1. PdRb2Se2 in Immm: PET-OMAD-S (machine-learned potential) mean lattice thermal conductivity at 300 K 1.608 W/(m K), mean lattice thermal conductivity at 300 K with a single isotope of each element 1.623 W/(m K)
2. GeMg4O8Si in F-43m: PET-MAD-S 1.6 (machine-learned potential) mean lattice thermal conductivity at 300 K 21.49 W/(m K), mean lattice thermal conductivity at 300 K with a single isotope of each element 22.18 W/(m K)
3. trigonal Se in P3121, +1.5% equibiaxial strain in (0001): PET-OMat-S+D3(BJ) (machine-learned potential) mean lattice thermal conductivity at 300 K 2.386 W/(m K), lattice thermal conductivity across the c axis at 300 K 1.350 W/(m K), lattice thermal conductivity along the c axis at 300 K 4.457 W/(m K), mean lattice thermal conductivity at 300 K with a single isotope of each element 2.430 W/(m K); vs observed: unstrained Se (P3121): thermal conductivity 2.04 W/(m K) (300 K); unstrained Se (gray (trigonal), P3121): thermal conductivity 1.37 W/(m K) (in the basal plane, 273 K), thermal conductivity 4.52 W/(m K) (along c, 298 K)
4. AlIn2N3 in P-3m1, pressurized to 9 GPa: PET-OMat-S (machine-learned potential) mean lattice thermal conductivity at 300 K 9.552 W/(m K), lattice thermal conductivity across the c axis at 300 K 9.531 W/(m K), lattice thermal conductivity along the c axis at 300 K 9.593 W/(m K), mean lattice thermal conductivity at 300 K with a single isotope of each element 9.561 W/(m K)
5. C3Si2 in I-4m2, pressurized to 5 GPa: PET-OMat-S (machine-learned potential) mean lattice thermal conductivity at 300 K 83.15 W/(m K), lattice thermal conductivity across the c axis at 300 K 91.00 W/(m K), mean lattice thermal conductivity at 300 K with a single isotope of each element 88.36 W/(m K)
6. ordered chalcopyrite P2SnZn, +0.8% equibiaxial strain in (100): PET-OMat-S+D3(BJ) (machine-learned potential) mean lattice thermal conductivity at 300 K 38.44 W/(m K), lattice thermal conductivity across the c axis at 300 K 38.14 W/(m K), lattice thermal conductivity along the c axis at 300 K 39.04 W/(m K), mean lattice thermal conductivity at 300 K with a single isotope of each element 44.32 W/(m K); vs observed: unstrained P2SnZn (I-42d): thermal conductivity 4.2 W/(m K) (polycrystal, 300 K, flash thermal diffusivity)
7. Cd6SeTe5 in Pmm2: PET-MAD-S 1.6 (machine-learned potential) mean lattice thermal conductivity at 300 K 3.506 W/(m K), mean lattice thermal conductivity at 300 K with a single isotope of each element 3.549 W/(m K)
8. Al4GaN5 in I4/m, +1% [001] uniaxial strain: PET-OMAD-S (machine-learned potential) mean lattice thermal conductivity at 300 K 23.13 W/(m K), lattice thermal conductivity across the c axis at 300 K 22.31 W/(m K), lattice thermal conductivity along the c axis at 300 K 24.78 W/(m K), mean lattice thermal conductivity at 300 K with a single isotope of each element 23.28 W/(m K)